Computed values

Compound & Symmetry & Case & Theory & Remark & Result & observed \\
\hline
AlZnBa$_{2}$ & P4/mmm & - & PET-OMat-S (machine-learned potential) & - & average volume per atom 35.5 Å3/atom & - \\
Li2H4O2BrI & Pmm2 & +1% uniaxial strain along [001] & r2SCAN+D3(BJ) & - & average volume per atom 13.9 Å3/atom & - \\
YHBrI & P6$_{3}$mc & under 1 GPa & GW (G0W0@HSE06) & - & calculated E$_{gap}$ 5.05 eV & - \\
Cu$_{4}$AuZr & P6/mmm & - & r2SCAN & - & volumetric mass density 10.34 g/cm3; average nearest-neighbor distance ⟨d$_{NN}$⟩ 2.552 Å; cell parameter a 4.199 Å; lattice constant c 5.707 Å; avg. NN distance at the Cu site (3 neighbors) 2.424 Å & - \\
C54 TiGe2 & Fddd & -1% biaxial strain in the (100) plane & HSE06 & - & frequency of the lowest Γ-point optical mode (negative values denote imaginary frequencies) 95.21 cm^-1 & - \\
AlZnCuIr & I$\bar{4}$m2 & - & PET-OMAD-S (machine-learned potential) & - & average volume per atom 13.1 Å3/atom & - \\
AlCuSiO$_{4}$ & Imma & - & mBEEF & - & formation energy from the elements -2.27 eV per atom & - \\
AuZr$_{2}$ & I4/mcm & - & r2SCAN & - & ρλ figure of merit for c-axis transport 6.480 10⁻¹⁶ Ω m² & - \\
NaKSe$_{6}$At$_{2}$ & R3 & - & r2SCAN & - & volumetric mass density 3.986 g/cm3; average nearest-neighbor distance ⟨d$_{NN}$⟩ 2.730 Å; cell parameter a 7.070 Å; lattice constant c 27.60 Å; mean radius of the first coordination shell around the selenium site 2.466 Å & - \\
pseudocubic Si$_{3}$P$_{4}$ & P$\bar{4}$3m & (110) biaxial strain, ε = -0.75% & r2SCAN & - & average volume per atom 18.5 Å3/atom & - \\
RhRuSr$_{2}$Ge$_{2}$ & P$\bar{4}$m2 & - & PBEsol & - & calculated E$_{gap}$ 0.00 eV & - \\
MgLu3O & Pm-3m & +2% biaxial strain in the (111) plane & r2SCAN & - & frequency of the lowest Γ-point optical mode (negative values denote imaginary frequencies) 98.05 cm^-1 & - \\
Zn$_{2}$CaBaGe$_{2}$ & Imm2 & - & LDA & - & average volume per atom 23.3 Å3/atom & - \\
SnTeS4 & P2/m & - & r2SCAN+D3(BJ) & - & average volume per atom 23.8 Å3/atom & - \\
AlB2-type chromium diboride & - & under +0.75% shear between [1$\bar{1}$00] and [11$\bar{2}$0] & r2SCAN & - & magnetic moment 0.67 μB per atom & - \\
SnCuHf & F$\bar{4}$3m & - & PBEsol & - & resistivity ρ at 300 K 22.1 μΩ·cm & - \\
sodium zinc antimonide (NaZnSb) & P6$_{3}$mc & - & PET-OMat-S (machine-learned potential) & without LO-TO splitting & highest-frequency Γ mode without LO–TO splitting 181 cm^-1 & - \\
BiTl$_{2}$OF$_{5}$ & I4mm & - & PBE0 & without LO-TO splitting & highest-frequency Γ mode without LO–TO splitting 688 cm^-1 & - \\
SnHfS$_{4}$ & P3m1 & +3% axial strain in the [1$\bar{1}$00] direction & r2SCAN+D3(BJ) & - & calculated minimum direct band gap 2.043 eV & - \\
ZrNi$_{2}$Ge$_{2}$ & I4/mmm & - & SOGGA & - & density of states within about 0.2 eV of the Fermi energy 0.638 states/eV per atom; polarization-averaged intraband plasma energy 4.854 eV; in-plane Drude plasma frequency 4.281 eV; c-axis Drude plasma frequency 5.834 eV; product of resistivity and electron mean free path, averaged over directions 10.55 10⁻¹⁶ Ω m²; in-plane ρλ product 12.60 10⁻¹⁶ Ω m² & - \\
HgBeGeS$_{4}$ & I$\bar{4}$ & - & PBEsol & - & static relative permittivity 12.1 & - \\
NiAlW$_{2}$ & Pmm2 & using the W$_{2}$IrNi cell parameters & r2SCAN & - & calculated E$_{gap}$ 0.00 eV & - \\
LaCuAl6 & P4/mmm & - & LDA & - & calculated E$_{gap}$ 0.00 eV & - \\
SrAl2Y & Fm-3m & - & HSE06 & - & calculated E$_{gap}$ 0.00 eV & - \\
thallium hexafluorophosphate (TlPF$_{6}$) & R$\bar{3}$m & (0001) biaxial strain, ε = +0.8% & r2SCAN & doubtful: two programs disagree under PBEsol & average volume per atom 14.9 Å3/atom & unstrained TlPF6 (Pa-3): volume = 15.64 Å³/atom (diffraction) \\
W$_{4}$S$_{3}$Se$_{5}$ & P3m1 & (0001) biaxial strain, ε = -1.2% & LDA & - & calculated E$_{gap}$ 0.57 eV & - \\
CdRhMg$_{4}$ & P4/mmm & - & PBEsol & - & average volume per atom 18.5 Å3/atom & - \\
Hg4STe3 & Amm2 & - & r2SCAN & - & formation energy from the elements -0.18 eV per atom & - \\
W2Mo3 & I4/mmm & - & HSE06 & - & density of states within about 0.2 eV of the Fermi energy 0.414 states/eV per atom & - \\
tungstenite (tungsten disulfide) & P6$_{3}$/mmc & -1.5% axial strain in the [1$\bar{1}$00] direction & B3LYP & - & calculated E$_{gap}$ 2.07 eV & unstrained WS2 (P63/mmc): band gap = 1.35 eV (indirect, bulk) \\
Mo3TiC2Ge2 & P3m1 & - & PBEsol & - & arithmetic mean of the Voigt and Reuss shear moduli 99.71 GPa; E$_{Hill}$ 258.4 GPa; elastic stiffness coefficient c$_{11}$ 315.8 GPa; elastic stiffness coefficient c$_{12}$ 140.1 GPa; elastic stiffness coefficient c$_{13}$ 168.9 GPa; elastic stiffness coefficient c$_{33}$ 312.6 GPa & - \\
AlHfC$_{2}$ & P4/mmm & +2.4% axial strain in the [001] direction & r2SCAN & without LO-TO splitting & highest-frequency Γ mode without LO–TO splitting 611 cm^-1 & - \\